compound  space group  case  theory  V/N [Å3/atom]  lab value
alpha-cristobalite silica  -  -  HSE  15.2  volume = 14.27 Å³/atom (296 K, diffraction)
wurtzite GaAs  P63mc  -  HSE  22.9  GaAs (F-43m): volume = 22.59 Å³/atom (diffraction)
zircon-type ScVO4  I41/amd  -  GGA-PBEsol  11.7  volume = 11.79 Å³/atom (296 K, diffraction)
Li₂Au₂SeS  C2/m, No. 12  2/2 superlattice  PET-OMAD-S (machine-learned potential)  23.1  -
SrGeN  P4/nmm, No. 129  -  r²SCAN  18.6  -
AlB2-type yttrium disilicide  -  -  r²SCAN  19.1  volume = 17.71 Å³/atom (diffraction)
Hf2TaWSi2  Pmn21  2 + 2 superlattice  r²SCAN  16.9  -
AlNbO4  Fd-3m  -  HSE  12.1  -